Within HSE06, Cs2KRhF6 [Fm-3m] is found to have a computed band gap of 4.64 eV.
Within HSE06, K2NaIrF6 [Fm-3m] is found to have a computed band gap of 4.64 eV.
Within HSE06, the lithium copper ruthenium fluoride LiCuRuF6 [C2, No. 5] is found to have a computed band gap of 2.12 eV.
K2C2O5 [C2] was studied in HSE06, where its computed band gap equals 6.77 eV.
Within HSE06, the magnesium zinc telluride MgZn3Te4 [P-43m, No. 215] is found to have a computed band gap of 2.37 eV. Experiment gives MgZn3Te4 (alloy, F-43m) a band gap of 2.4 eV (UV-vis-NIR transmittance).
the lanthanum cerium arsenide LaCeAs [I4/mmm, No. 139] was studied in r²SCAN, where its computed band gap equals 0.00 eV.
Within HSE06, Si3H8O(OH)2 [P1] is found to have a computed band gap of 6.92 eV.
Cs2InGaBr6 [Fm-3m] was studied in HSE06, where its computed band gap equals 0.60 eV.
Within HSE06, the silver scandium telluride AgScTe2 [P-421m, No. 113] is found to have a computed band gap of 1.02 eV.
Within r²SCAN, the cadmium thorium fluoride CdThF6 [Cmmm, No. 65] is found to have a computed band gap of 5.85 eV.
Within r2SCAN+U, the magnesium vanadium oxide MgV2O4 [P21/c, No. 14] is found to have a computed band gap of 1.28 eV.
Within r²SCAN, the protactinium beryllium germanide PaBeGe [I41md, No. 109] is found to have a computed band gap of 0.00 eV.
the cesium tantalum tin phosphide Cs3TaSnP4 [Cmm2, No. 35] was studied in HSE06, where its computed band gap equals 1.56 eV.
Within HSE06, CaWO4 [I41/amd] is found to have a computed band gap of 6.03 eV.
Within HSE06, Li2MgCl4 [Imma] is found to have a computed band gap of 6.83 eV.
Within r2SCAN+U, Na5Mn6Pd12O36 [Cm] is found to have a computed band gap of 0.30 eV.